triclinic C16H4F6P2Se2 [P-1], pressurized to 6 GPa; HSE06+D3; volume 10 Å³ per atom
CoNi5 [P2/m], +1% biaxial strain in the (100) plane; SOGGA11; volume 12 Å³ per atom
triclinic GeSiO4 [P1]; MACE-MPA-0 (machine-learned potential); volume 19 Å³ per atom
tetragonal Ta5Mn4Ir [P4/mmm], [110] axis strained uniaxially by +1.2%; PET-OMat-S (machine-learned potential); volume 15 Å³ per atom
tetragonal Cd5S2Se3 [I4/mmm]; WC; volume 21 Å³ per atom
rhombohedral Ti2Au2C [R-3m]; MS2; volume 14 Å³ per atom
HfZrO4 [P-4m2], +1.2% biaxial strain in the (001) plane; PET-OMat-S (machine-learned potential); volume 12 Å³ per atom
triclinic BaSrY2O5 [P-1], biaxially strained by +0.75% in the (001) plane; r2SCAN meta-GGA; volume 17 Å³ per atom
monoclinic TaNb2Ni2Al7 [Cm], biaxially strained by -1% in the (100) plane; DFT (PBEsol); volume 15 Å³ per atom
monoclinic Li5SbO5 [C2/m]; DFT-LDA; volume 10 Å³ per atom [measured: volume 9.64 Å³/atom (diffraction)]
orthorhombic Ti3VC3 [Cmcm]; MACE-MPA-0 (machine-learned potential); volume 11 Å³ per atom
TaVAl6 [Cmmm], -1% biaxial strain in the (010) plane; DFT (PBEsol); volume 15 Å³ per atom
tetragonal BaSnZrTiO6 [P4mm]; SevenNet-0 (machine-learned potential); volume 15 Å³ per atom
cubic WPt7 [Fm-3m]; EAM (force field); volume 15 Å³ per atom
Fe3N2 [R-3c]; HSE06 hybrid DFT; volume 8 Å³ per atom
triclinic Hf3PtSe8 [P-1], P-1 ordering; PET-OMAD-S+D3(BJ) (machine-learned potential); volume 22 Å³ per atom
A-type terbium sesquioxide, biaxially strained by -1% in the (0001) plane; SevenNet-0 (machine-learned potential); volume 14 Å³ per atom [measured: unstrained Tb2O3 (C2/m): volume 14.19 Å³/atom (diffraction)]
orthorhombic Ba2Mn3O5 [Immm]; SevenNet-0 (machine-learned potential); volume 16 Å³ per atom
monoclinic GdAg2Zn [C2/c]; DFT (PBEsol); volume 20 Å³ per atom
tetragonal TaTiPt2 [P4/mmm]; PET-OMat-S (machine-learned potential); volume 17 Å³ per atom
V2Te9 [C2/c]; r²SCAN+D3(BJ); volume 31 Å³ per atom
cubic barium nickelate [Pm-3m]; MACE-MPA-0 (machine-learned potential); volume 13 Å³ per atom [measured: BaNiO3 (P63mc): volume 13.20 Å³/atom (diffraction)]
triclinic C6H14Cl2N2O2Zn [P-1], pressurized to 3 GPa; PET-OMat-S+D3(BJ) (machine-learned potential); volume 9 Å³ per atom [measured: C6H14Cl2N2O2Zn (P-1) at ambient pressure: volume 11.14 Å³/atom (150 K, diffraction)]
orthorhombic Ti3Pd4Si4 [Immm]; MACE-MPA-0 (machine-learned potential); volume 15 Å³ per atom